MnYO$_{3}$ [R$\bar{3}$c], on the lattice of LaMnO3 | GGA-PBE | largest spin moment on one atom 3.358 μB; vs experiment: unstrained MnYO3 (hexagonal, P63cm): ordered moment = 3.24 μB (for Mn, 6 K, neutron powder diffraction)
rutile FeF$_{2}$, +1% uniaxial strain along [001] | GGA-PBEsol | largest spin moment on one atom 3.490 μB | energy relative to the unstrained cell 0.202 meV/atom | uniaxial stress, positive in tension 1.082 GPa; vs experiment: unstrained FeF2 (rutile, P42/mnm): ordered moment = 3.93 μB (single crystal, for Fe, high-energy nonresonant magnetic x-ray diffraction)
CdMnSe2 [I41/amd] | r2SCAN+rVV10 | largest spin moment on one atom 4.430 μB
Co$_{2}$SrO$_{3}$ [Cmmm], spins alternating (001) planes | GGA-PBE (remark: doubtful) | largest spin moment on one atom 1.586 μB
ε-HFeO$_{2}$ | PBEsol+U | largest spin moment on one atom 3.975 μB; vs experiment: HFeO2 (α (goethite), Pnma): ordered moment = 4 μB (for Fe)
FeZnAg$_{2}$F$_{7}$ [Ima2] | r²SCAN | largest spin moment on one atom 4.270 μB
Sn$_{3}$NiHf$_{5}$ [P6$_{3}$/mcm] | GGA-PBE | largest spin moment on one atom 0.000 μB
TaDyO$_{4}$ [P2/c] | r²SCAN | largest spin moment on one atom 4.919 μB